First-principles data

We ran SevenNet-l3i5 (machine-learned potential) on orthorhombic Er₂Ni₂Sn (Immm, orthorhombic) (remark: not the ground state; without LO-TO splitting) and found that its highest-frequency Γ mode without LO–TO splitting is 204 1/cm.
We ran LDA on tetragonal Ta₂Ni₄Al₃Ge₃ (I4/mmm, tetragonal) (remark: doubtful: it includes the strain energy of another functional's geometry) and found that its mixing enthalpy with respect to P4/mmm TaNi₂Al₃ and P4/mmm TaNi₂Ge₃ is -32.05 meV per atom.
We ran r2SCAN on tetragonal SrAlPt₂Sn (I4̄m2, tetragonal) and found that its ρ0 × λ (∥ c) is 25.38 10⁻¹⁶ Ω m².
When tetragonal WAgPtNi (I4̄m2, tetragonal) is calculated with optB86b-vdW, the DOS within ~0.2 eV of EF is 0.853 states/eV per atom and the average electron speed at the Fermi level is 2.624 10⁵ m/s.
We ran r2SCAN on cubic Ir₇Cd (Fm3̄m, cubic) (constrained to the Ir₇In lattice) and found that its intrinsic resistivity at 300 K is 10.5 μΩ·cm.
When Ge2N2O (Cmc21) (-1% uniaxial strain along [010]) is calculated with HISS, the calculated lowest direct band-gap energy E_dir is 5.552 eV.
When orthorhombic BaAu₂SiSe₄ (I222, orthorhombic) is calculated with PET-MAD-S 1.6 (machine-learned potential), the bulk modulus B is 34 GPa.
We ran r2SCAN on monoclinic MgGeAs₂O₈ (C2/m, monoclinic) and found that its volume per atom is 11.3 Å³ per atom.
We ran HSEsol on orthorhombic CaLaFe₂C₂ (Imma, orthorhombic) and found that its volume per atom is 16.2 Å³ per atom.
When hexagonal dicobalt silicide (P6̄2m, hexagonal) is calculated with PBEsol, the volume per atom is 10.9 Å³ per atom. Measurements on Co2Si (Pnma) find a volume of 10.89 Å³/atom (diffraction).
We ran r²SCAN+D3(BJ) on HfNb3S8 (C2/m) and found that its mean bond length between the Hf site and its 6 nearest neighbours is 2.513 Å.
We ran mBEEF on monoclinic CaZnP (C2/m, monoclinic) and found that its E_form is -0.82 eV per atom.